formula; space group; case; functional; V/N [Å³ per atom]; observed
Mg1 O4 Zn3; Amm2, No. 38; -; r²SCAN; 11.8; -
S3 Se2 Zn5; R3m, No. 160; -; MACE-MPA-0 (machine-learned potential); 21.6; -
C4 Ge1 Si3; Cm, No. 8; -; GFN1-xTB (tight binding); 11.5; -
Co3 Ge1 Ir1 Si3; R3, No. 146; at 6 GPa; PBEsol; 11.3; -
Ag1 Al3 Ni1; P3m1, No. 156; -; PBE; 15.8; -
HgTe; P3221; +2% biaxial strain in the (0001) plane; PBE+D3(BJ)-ATM+SOC; 31.0; unstrained HgTe (F-43m): volume 34.01 Å³/atom (diffraction)
Ge3Si3N8; Pm; -; LDA; 11.3; -
Cr1 Ge3 La1; P6_3/mmc, No. 194; +1.5% uniaxial strain along [11-20]; PET-OMat-S (machine-learned potential); 19.4; unstrained Cr1 Ge3 La1 (P63/mmc): volume 19.20 Å³/atom (295 K, diffraction)
rutile MoO2; P42/mnm; -; PBEsol; 11.2; volume 11.02 Å³/atom (diffraction)
Hg3 S2 Se1; P3m1, No. 156; at 3 GPa; PET-OMat-S (machine-learned potential); 26.7; -
Ba1 I1 P1 Pb1; Pmm2, No. 25; at 1.5 GPa; LDA; 41.7; -
As2 B1 Ga1; R3m, No. 160; +2% biaxial strain in the (10-10) plane; CHGNet 0.3.0 (machine-learned potential); 18.4; -
h-boron nitride; -; +0.8% uniaxial strain along [1-100]; rev-vdW-DF2; 9.0; unstrained BN (P63/mmc): volume 9.04 Å³/atom (diffraction)
rhombohedral AgBiSe2; R-3m; -; MACE-MPA-0 (machine-learned potential); 25.3; volume 24.77 Å³/atom (diffraction)
Mg4 S1 Se2 Te1; P3m1, No. 156; -; PBEsol; 26.8; -
hexagonal diamond elemental tin; -; -; PBEsol; 34.6; Sn (I41/amd): volume 27.06 Å³/atom (298 K, diffraction)
wurtzite gallium monoarsenide; P6_3mc, No. 186; -1% biaxial strain in the (10-10) plane; PBEsol; 22.3; unstrained GaAs (F-43m): volume 22.59 Å³/atom (diffraction)
As1 Ga1 In2 Sb2; P3m1, No. 156; -; optB86b-vdW; 31.3; -
Zn1 Zr2; I4/mmm, No. 139; -; PBEsol; 19.7; -
wurtzite zinc monosulfide; -; +1.2% biaxial strain in the (0001) plane; PBE+D3; 19.8; unstrained ZnS (P63mc): volume 19.81 Å³/atom (diffraction)
Ge1 Si1 V1 Zr1; Pmm2, No. 25; -; PET-OMat-S (machine-learned potential); 16.7; -
Ru1 Si2; Fm-3m, No. 225; -; PBE; 15.3; -
W2Ta3; Fmmm; -3% uniaxial strain along [100]; PET-OMAD-S (machine-learned potential); 16.7; -
cadmium metasilicate; R-3, No. 148; at 2 GPa; PBE; 10.6; CdSiO3 (P21/c) at ambient pressure: volume 12.62 Å³/atom (293 K, diffraction)
C6 Ta5 Zr1; C2/m, No. 12; -; PW91; 11.5; -
In3GaSe3S; P3m1; +2.4% biaxial strain in the (0001) plane; PBE+D3(BJ); 28.0; -
L12 Pt3Ga; -; +0.75% uniaxial strain along [111]; PBEsol; 14.8; unstrained Pt3Ga (P4/mbm): volume 14.76 Å³/atom (diffraction)
Ga1 Li2 Pt1; F-43m, No. 216; -1.5% biaxial strain in the (110) plane; SevenNet-l3i5 (machine-learned potential); 13.7; unstrained Ga1 Li2 Pt1 (F-43m): volume 13.97 Å³/atom (diffraction)
Bi1 Ge1 Sb3 Te7; P3m1, No. 156; -4.5% biaxial strain in the (11-20) plane; rev-vdW-DF2; 30.1; -
YAlO3; Pnma; -1% uniaxial strain along [001]; PET-OMat-S (machine-learned potential); 10.4; unstrained YAlO3 (P63/mmc): volume 12.34 Å³/atom (diffraction)
TiV3O8; P2/m; -; r²SCAN; 10.0; -
Ba1 O6 Sr1 Ti2; Amm2, No. 38; -; SevenNet-0+D3(BJ) (machine-learned potential); 12.6; -